Calculated properties

## pyrochlore Ru2Ca2O7
r²SCAN results
atomic volume: 12.1 A^3/atom

## Na2GeO3 (sodium metagermanate) in P31
GGA-PBEsol results
atomic volume: 14.1 A^3/atom
measured: Na2GeO3 (Cmc21): volume = 13.83 Å³/atom (diffraction)

## Rb2CuAlAs2 in Ibam
r2SCAN+rVV10 results
atomic volume: 24.9 A^3/atom

## Na2CaNi in Cmcm
r²SCAN results
atomic volume: 30.0 A^3/atom

## CuHf2C in P63/mmc
r²SCAN results
atomic volume: 15.3 A^3/atom

## PtLa in Cmcm
r²SCAN results
atomic volume: 25.3 A^3/atom

## Ga6Se7 in P3m1
r2SCAN+rVV10 results
atomic volume: 24.2 A^3/atom

## Hf2ZrO6 in P42/mnm
r²SCAN results
atomic volume: 12.7 A^3/atom

## GaMo3Si5 in C2
r²SCAN results
atomic volume: 13.6 A^3/atom

## Hg3K2S4 in Pbcn
r2SCAN+rVV10 results
atomic volume: 26.1 A^3/atom

## Sn2PtNi in P-3m1
r²SCAN results
atomic volume: 18.6 A^3/atom

## HfInNiTe2 in Pmna
r²SCAN results
atomic volume: 26.3 A^3/atom

## Cd2Fe3B in P4132
r²SCAN results
atomic volume: 13.3 A^3/atom

## Sc2Te3 (scandium sesquitelluride) in P21/m
GGA-PBEsol results
atomic volume: 28.8 A^3/atom
measured: Sc2Te3 (Fddd): volume = 29.41 Å³/atom (298 K, diffraction)

## V2CuPbO8 in C2/m
r2SCAN+U results
atomic volume: 13.0 A^3/atom

## Pt12Si5P in P4/mmm
r²SCAN results
atomic volume: 15.5 A^3/atom

## ReTa3Bi12O28 in P1
HSE results
atomic volume: 15.0 A^3/atom

## AlB2 (aluminium diboride) in P6/mmm
r²SCAN results
atomic volume: 8.4 A^3/atom

## InBi16GdAs6Te18 in P1
r2SCAN+rVV10 results
atomic volume: 33.4 A^3/atom

## BeZn12Cd11O24 in R3
B3LYP results
atomic volume: 14.1 A^3/atom

## Ru4Ac3Ge13 in Pm-3n
r²SCAN results
atomic volume: 20.1 A^3/atom

## Ti3MnO6 in I41/amd
r²SCAN results
atomic volume: 11.6 A^3/atom

## Ti4Pt2N3 in P-3m1
r²SCAN results
atomic volume: 11.5 A^3/atom

## Na4SnSe4 in P-421c
r2SCAN+rVV10 results
atomic volume: 26.3 A^3/atom